Task: estimate the HISS result for a (1 0 0)-oriented tetragonal Ag2MgGeS4 surface (I-4, No. 82) (8.5 Å thick layer).
Answer: theoretical bandgap energy 2.9 eV

Q: What does HSE06 give for a (10-10)-oriented hexagonal RuScSi surface (P-62m, No. 189) (11.9 Å thick layer)?
A: The theoretical bandgap energy is 0.0 eV.
In the lab, bulk RuScSi (Pnma) shows a band gap of 0 eV (a metal, no gap).

Task: estimate the LDA result for a (1 0 0)-oriented tetragonal ZnAgAsO4 surface (I-4, No. 82) (12.4 Å thick layer).
Answer: theoretical bandgap energy 1.1 eV

Q: What does MGGAC give for TaTi2SiC4 (P3m1)?
A: The theoretical bandgap energy is 0.0 eV.

Task: estimate the HSE06 result for a (1 1 0)-oriented FeB-type zirconium monosilicide surface (8.3 Å thick layer).
Answer: theoretical bandgap energy 0.0 eV
When bulk ZrSi (B27, Pnma) is measured, the band gap is 0 eV (metallic, no gap).

Task: estimate the BEEF-vdW result for a (1 1 0)-oriented cubic AlCuNiIr surface (F-43m, No. 216) (8.2 Å thick layer).
Answer: theoretical bandgap energy 0.0 eV

Task: estimate the DD-RSH-CAM+SOC result for orthorhombic RbCsBr2F2 (Cmcm, No. 63).
Answer: theoretical bandgap energy 6.0 eV

Q: What does MS-PBEl give for monoclinic Bi2SSeCl2 (Cm, No. 8)?
A: The theoretical bandgap energy is 1.6 eV.

Task: estimate the HSE06 result for a (0 1 0)-oriented monoclinic Hf2S3 surface (C2/m, No. 12) (15.9 Å thick layer).
Answer: theoretical bandgap energy 0.0 eV

Q: What does PBEsol+DMFT give for monoclinic FeMgF4 (C2/c, No. 15)?
A: The theoretical bandgap energy is 5.2 eV.

Task: estimate the LDA result for RbKCd2P2 (P-3m1) (remark: doubtful: the gap is so narrow that the bands may be crossed or inverted).
Answer: theoretical bandgap energy 0.1 eV

Task: estimate the HSE06 result for the (100) surface of Ti3Sb (I4/mcm) (10.4 Å film).
Answer: theoretical bandgap energy 0.0 eV
In the lab, bulk Ti3Sb (phase not stated) shows a band gap of 0 eV (a metal, no gap).

Q: What does HSE06 give for a (11-20)-oriented trigonal Cu2NiCo surface (P3m1, No. 156) (7.4 Å thick layer)?
A: The theoretical bandgap energy is 0.0 eV.

Q: What does HISS+SOC give for a (1 0 0)-oriented tetragonal Hg2SeTe surface (P-4m2, No. 115) (15.7 Å thick layer)?
A: The theoretical bandgap energy is 0.7 eV.

Q: What does HSE06 give for Ag4CuIn (P3m1)?
A: The theoretical bandgap energy is 0.0 eV.

Task: estimate the HSE06 result for the (010) surface of ZnVO3 (Cmcm) (15.2 Å film).
Answer: theoretical bandgap energy 3.2 eV

Task: estimate the HSE06 result for a (11-20)-oriented rhombohedral Zn3Cd2STe4 surface (R3m, No. 160) (8.6 Å thick layer).
Answer: theoretical bandgap energy 2.4 eV

Q: What does HISS give for the (0 0 1) surface of tetragonal lithia (Li2O) (P42/mnm, No. 136) (9.2 Å thick layer)?
A: The theoretical bandgap energy is 5.1 eV.
As measured, bulk Li2O (Fm-3m) has an optical gap of 6.6 eV (optical absorption).

Q: What does r2SCAN give for a (1 0 0)-oriented orthorhombic Mg3SSe2 surface (Immm, No. 71) (3.8 Å thick layer)?
A: The theoretical bandgap energy is 2.6 eV.

Task: estimate the HSE06 result for Cu2MgZnP4O14 (C2).
Answer: theoretical bandgap energy 3.7 eV

Q: What does HISS give for Pd5Au4Bi (P4/mmm)?
A: The theoretical bandgap energy is 0.0 eV.

Task: estimate the LDA result for orthorhombic PtRb2Te2 (Immm, No. 71).
Answer: theoretical bandgap energy 0.8 eV

Task: estimate the SG4 result for a (0 0 1)-oriented orthorhombic CuAg5Au6 surface (Immm, No. 71) (12.1 Å thick layer).
Answer: theoretical bandgap energy 0.0 eV

Task: estimate the r2SCAN result for a (10-10)-oriented hexagonal Al3PAs2 surface (P63mc, No. 186) (10.3 Å thick layer).
Answer: theoretical bandgap energy 1.9 eV

Q: What does r²SCAN+D3(BJ)-ATM give for a (11-20)-oriented rhombohedral Sn3P4 surface (R-3m, No. 166) (8.2 Å thick layer) (remark: doubtful: the gap is so narrow that the bands may be crossed or inverted)?
A: The theoretical bandgap energy is 0.1 eV.

Task: estimate the LDA result for monoclinic Pb4ZnNi2 (C2/m, No. 12).
Answer: theoretical bandgap energy 0.0 eV

Q: What does LDA give for the (0001) surface of Cu3In2 (P-3m1) (10.8 Å film)?
A: The theoretical bandgap energy is 0.0 eV.

Task: estimate the HISS result for a (0 1 0)-oriented monoclinic Ga2SeTe2 surface (Cc, No. 9) (7.0 Å thick layer).
Answer: theoretical bandgap energy 1.5 eV
Experimentally, bulk Ga2SeTe2 (defect zincblende, vacancies without long-range order, F-43m) has a band gap of 1.27 eV (optical transmission and reflectance).

Task: estimate the HSE06 result for a (1 1 0)-oriented monoclinic Al7Ti3 surface (C2/m, No. 12) (3.7 Å thick layer).
Answer: theoretical bandgap energy 0.0 eV

Task: estimate the TM result for the (100) surface of Zr2Sb (I4/mmm) (10.2 Å film).
Answer: theoretical bandgap energy 0.0 eV

Q: What does PBEsol+U give for the (100) surface of CaHfV2O8 (I-4m2) (7.0 Å film)?
A: The theoretical bandgap energy is 3.1 eV.

Task: estimate the HSE06 result for a (0 0 1)-oriented tetragonal NiPd4Fe4 surface (I4/mmm, No. 139) (3.6 Å thick layer).
Answer: theoretical bandgap energy 0.0 eV